Computed values

Hf2 Se3 Te3 Ti2 (P-1), superlattice with 2/2 periodicity by DFT (r2SCAN) (remark: doubtful: it includes the strain energy of another functional's geometry) => formation energy -1.10 eV/atom
MnCoFe2 (P4/mmm), 1 + 1 superlattice by OFR2 => formation energy 0.01 eV/atom
Mn-Co-Al compound MnCo$_{2}$Al$_{4}$ (P4/mmm) by PET-OMat-S (machine-learned potential) (remark: not the ground state) => bulk modulus B 140 GPa
Ta-Ru compound Ta$_{5}$Ru (Cmmm) by PET-MAD-S 1.6 (machine-learned potential) => θ$_{D}$ from elastic constants 274.6 K
Nb6 S1 Te1 (P-3), superlattice with 3/3 periodicity by hybrid DFT (HSE06) => formation energy -0.26 eV/atom
La-Au-In-Ga compound LaAuInGa$_{2}$ (Imm2) by hybrid DFT (HSE06) => V/N 22.2 Å³/atom
Bi1 Sb1 Te2 U2 (P2$_{1}$/m), superlattice with 2/2 periodicity by AM05 => theoretical E$_{gap}$ 0.00 eV
hexagonal close-packed Ni by DFT (r2SCAN) => density of states N(E) averaged over approximately E$_{F}$ ± 0.4 eV 1.516 states/eV per atom, spin polarization P close to the Fermi level -81.58 %, maximum site-projected spin moment 0.738 Bohr magnetons [measured: Ni (Fm-3m): ordered moment = 0.62 μB (for Ni, neutron scattering)]
Au2In2Sb (P-3m1) by DFT (PBEsol) => V/N 23.5 Å³/atom
scandium indium aluminum antimonide ScInAl$_{2}$Sb$_{4}$ (P3m1), superlattice with 2/2 periodicity by DFT (r2SCAN) => V/N 29.1 Å³/atom
barium palladium ruthenium silicide BaPdRuSi$_{2}$ (I-4m2) by DFT (PBEsol) => V/N 20.0 Å³/atom
V2IrRh (Cmmm), 1 + 1 superlattice by r²SCAN+SOC => density of states N(E) averaged over approximately E$_{F}$ ± 0.4 eV 0.686 states/eV per atom